| compound | symmetry | case | method | result | expt. |
|---|---|---|---|---|---|
| Na$_5$CuSb$_2$ | No. 166 | - | TASK | calculated E$_g$^dir 2.029 eV | - |
| Hf$_2$TiSSe$_5$ | No. 8 | - | HSE06+D3(BJ) | calculated E$_g$^dir 0.606 eV | - |
| Na3Sr3AsSb2 | P-62m | - | RS-DDH | calculated E$_g$^dir 1.677 eV | - |
| MgZrTeO6 | P312 | +3% biaxial strain in the (11-20) plane | HSE | calculated E$_g$^dir 4.407 eV; strain energy 9.417 meV per atom; average in-plane normal stress (+ tensile, − compressive) 2.664 GPa | - |
| MgCd$_2$S$_2$Se | No. 119 | - | r²SCAN0 | calculated E$_g$^dir 3.344 eV | - |
| CdZn2S2Se | I-4m2 | at 2 GPa | GGA-PBEsol | calculated E$_g$^dir 1.334 eV | - |
| Si$_5$C$_3$ | No. 121 | uniaxially strained by +3% along [001] | MS-PBEl | calculated E$_g$^dir 0.492 eV | - |
| Cu₂ThBr₆ | No. 162 | - | DD-RSH-CAM | calculated E$_g$^dir 5.065 eV | - |
| rock salt barium monoxide | - | - | LDA | calculated E$_g$^dir 1.732 eV | smallest direct gap 3.98 eV (NaCl type, single crystal, 2 K, direct gap at X point) |
| GaAl$_5$N$_5$Sb | No. 146 | - | r²SCANh | calculated E$_g$^dir 1.933 eV | - |
| AlB$_3$N$_3$P | No. 160 | - | GFN1-xTB (tight binding) | calculated E$_g$^dir 0.706 eV | - |
| Al4SiC4 | P63mc | +0.75% biaxial strain in the (0001) plane | TASK | calculated E$_g$^dir 2.483 eV | unstrained Al4SiC4 (hexagonal wurtzite-type Al4SiC4, P63mc): smallest direct gap 3.2 eV (phase modulated spectroscopic ellipsometry) |
| arsenic(III) selenide | No. 164 | P = 4 GPa | LDA+SOC | calculated E$_g$^dir 0.182 eV | As2Se3 (phase not stated) at ambient pressure: smallest direct gap 2.2 eV (single crystal, optical absorption and photoconduction) |
| RbMgAgTe$_2$ | No. 119 | uniaxially strained by +0.5% along [001] | GW (G₀W₀@HSE06) | calculated E$_g$^dir 2.847 eV | - |
| Y$_3$AlSb$_4$ | No. 160 | - | HISS | calculated E$_g$^dir 1.742 eV | - |
| SnHgS$_2$ | No. 160 | - | TASK | calculated E$_g$^dir 1.510 eV | - |
| Sr2PtO4 | Cmmm | on the lattice of Ca2PtO4 | HSE | calculated E$_g$^dir 2.903 eV | - |
| InGa2Al2Sb5 | Imm2 | - | PBE0 | calculated E$_g$^dir 1.623 eV | - |
| ZnAl2GeN4 | Pm | - | LDA | calculated E$_g$^dir 1.688 eV | - |
| Sr$_2$HfSe$_4$ | No. 139 | - | HSE | calculated E$_g$^dir 1.246 eV; harmonic average of the effective mass of holes over crystal directions 0.618 m0 | - |
| CsRbH$_2$I$_4$ | No. 97 | - | TPSSh | calculated E$_g$^dir 4.754 eV | - |
| Al$_3$PAsSb | No. 21 | - | WC | calculated E$_g$^dir 0.818 eV | - |
| Li$_2$BaSnO$_4$ | No. 121 | in the unit cell of Li$_2$BaGeO$_4$ | LDA | calculated E$_g$^dir 2.692 eV | - |
| LaFCl2 | P63/mmc | - | PBEsol+D3 | calculated E$_g$^dir 4.069 eV | - |